[HSE06@PBE] Ga2InN3 (space group P3m1): computed smallest direct gap = 1.547 eV
[HSE06@PBE] MgZn2O3 (space group I-4m2): computed smallest direct gap = 3.235 eV [lab value: MgZn2O3 (alloy, P63mc): band gap = 3.99 eV (film, optical transmission)]
[rSCAN] hexagonal CdSe, at 4 GPa: computed smallest direct gap = 1.206 eV [lab value: CdSe (hexagonal, P63mc) at ambient pressure: band gap = 1.8 eV]
[HSE06@PBE] CdCl2-type Br2Cd, -1.2% biaxial strain in the (0001) plane: computed smallest direct gap = 3.994 eV [lab value: unstrained Br2Cd (R-3m): band gap = 4.5 eV]